Tersoff (force field) gives C1 Si1 in No. 186 (-0.5% biaxial strain parallel to (0001)) an E(ε) − E(0) of 0.968 meV per atom and an average in-plane stress (tensile positive) of -3.022 GPa.

SevenNet-0 (machine-learned potential) gives C3 Nb2 Ta1 in No. 71 (+1% biaxial strain parallel to (001)) an atomic volume of 11.5 Å3/atom.

DFT-PBE gives IrCo3 in Pm-3m (on the lattice of TaCo3) a total magnetic moment per atom of 1.32 μ_B/atom.

PBE+D4 predicts that Al3As2Sb in I-4m2 (remark: doubtful) has a conduction-band effective mass of 0.14 m₀.

DFT-PBE predicts that ordered Cd0.5Zn0.5O in No. 8 has an a-axis length of 12.64 Å, a unit-cell edge length b of 3.444 Å, a cell length c of 8.289 Å, a ρ of 5.973 g/cm^3, a nearest-neighbor distance averaged over all atoms of 2.071 Å and a β (conventional cell) of 104.2 degrees.

DFT-PBE predicts that sanmartinite (ZnWO4) (applied [100]–[010] shear of +4.5%) has a nearest-neighbor distance averaged over all atoms of 1.887 Å, a smallest first-neighbour distance of zinc of 2.046 Å and a largest Zn–ligand distance in the first coordination shell of 2.375 Å.

DFT-r2SCAN predicts that Rb2Co2Nb4O13 in C2/m has a total magnetic moment per atom of 0.29 μ_B/atom.

MACE-MPA-0 (machine-learned potential) gives Co8 Mo1 Nb2 Ta1 in No. 160 ((0001)-plane biaxial strain: +2%, cell clamped out of plane) an E(ε) − E(0) of 15.08 meV per atom and an average in-plane stress (tensile positive) of 9.173 GPa.

PBE+U predicts that Mg2CdZnO4 in P3m1 (at 1.5 GPa) has a calculated band gap of 1.02 eV.

PET-MAD-S 1.6 (machine-learned potential) gives C1 Si3 in No. 5 an atomic volume of 14.8 Å3/atom.

GW (G0W0 from PBE) predicts that C7 Si1 in No. 215 ((001)-plane biaxial strain: +2%, cell clamped out of plane) has a calculated smallest direct gap of 3.646 eV.

DFT (LDA) predicts that SnSiO4 in P321 (on the lattice of GeSiO4) has a conduction-band effective mass of 0.36 m₀.

DFT-PBEsol predicts that Fe1 K1 Se2 in No. 15 ((001)-plane biaxial strain: +1.5%, cell clamped out of plane) has a total magnetic moment per atom of 0.00 μ_B/atom.

DFT-PBE gives Co1 Mn1 Pd1 Pt1 in No. 47 (remark: not the ground state) a formation energy per atom of -0.14 eV per atom.

DFT-PBE predicts that O2 Sn1 in No. 15 has a ρ of 4.927 g/cm^3, a nearest-neighbor distance averaged over all atoms of 1.986 Å, an a-axis length of 10.02 Å, a unit-cell edge length b of 5.600 Å, a cell length c of 7.432 Å and a β (conventional cell) of 103.0 degrees. Experimentally, O2 Sn1 (cassiterite, P42/mnm) has a density of 6.99 g/cm³ (pure material).

BLYP gives Bi1 O7 Ta1 Y2 in No. 74 a conduction-band effective mass of 0.79 m₀.

PBE0@PBE gives Be3 Ca1 O4 in No. 190 a calculated smallest direct gap of 6.202 eV.

SevenNet-l3i5 (machine-learned potential) predicts that Cd1 S1 in No. 186 has a formation energy per atom of -0.65 eV per atom. Experimentally, Cd1 S1 (hexagonal, P63mc) has a formation enthalpy of -161.9 kJ/mol.

PET-MAD-S 1.6 (machine-learned potential) predicts that C4 Ir4 Sr1 Y1 in No. 22 (remark: without LO-TO splitting) has an ω_max(Γ) of 756 1/cm.

DFT-r2SCAN gives ordered Si0.5Ge0.5 in No. 119 an arithmetic mean of the Voigt and Reuss shear moduli of 62.77 GPa, an E_Hill of 151.5 GPa, a C11 of 179.2 GPa, a C12 of 25.85 GPa and a C13 of 54.23 GPa.

DFT-PBE predicts that O1 Ta1 Te1 in No. 65 (lattice parameters set to TaOSe values) has a calculated band gap of 0.00 eV.

DFT (LDA) gives C40 CrSi2 in P6222 (at 4.5 GPa) a frequency of the lowest Γ-point optical mode (negative values denote imaginary frequencies) of 211.2 1/cm.

DFT (LDA) predicts that TaSnSe4 in P-3m1 (remark: doubtful: it includes the strain energy of another functional's geometry) has a formation energy per atom of -0.52 eV per atom.

GFN1-xTB (tight binding) predicts that C1 Ge2 Si9 in No. 156 (+1.6% biaxial strain parallel to (0001)) has a mean density of states in a window of roughly ±0.4 eV centred on E_F of 0.171 states/eV per atom, an E(ε) − E(0) of 6.466 meV per atom and an average in-plane stress (tensile positive) of 2.977 GPa.

PET-MAD-S 1.6 (machine-learned potential) predicts that Al1 B2 Ga1 N4 in No. 156 has a C44 of 126.5 GPa.

DFT-PBEsol predicts that face-centered cubic Pd (external pressure of 5 GPa) has an atomic volume of 14.2 Å3/atom. Measurements on Pd (Fm-3m) at ambient pressure find a volume of 14.75 Å³/atom (diffraction).

DFT-PBEsol predicts that Ge1 Mg2 O8 Si1 Zn2 in No. 44 has a formation energy per atom of -2.24 eV per atom.

DFT-r2SCAN predicts that clinoenstatite-type MgGeO3 (remark: doubtful: it includes the strain energy of another functional's geometry) has a formation energy per atom of -2.37 eV per atom. In the lab, MgGeO3 (phase not stated) shows a formation enthalpy of -2.5046 eV/atom (298 K).

DFT-r2SCAN gives Hf2ZrTiO8 in P-42m (remark: doubtful: it includes the strain energy of another functional's geometry) a formation energy per atom of -3.72 eV per atom.

PET-OMat-S+D3(BJ) (machine-learned potential) gives 2H-WSe2 (+2% biaxial strain parallel to (0001)) (remark: without LO-TO splitting) an ω_max(Γ) of 299 1/cm. Experiment gives unstrained WSe2 (P63/mmc) a highest zone-centre phonon of 310 cm⁻¹ (resonant Raman scattering).

DFT-PBEsol predicts that Li2 Pd1 S2 in No. 71 has an atomic volume of 17.8 Å3/atom.

SCAN predicts that zinc-blende GaAs (+3% biaxial strain parallel to (001)) has an atomic volume of 23.5 Å3/atom. Experiment gives unstrained GaAs (F-43m) a volume of 22.59 Å³/atom (diffraction).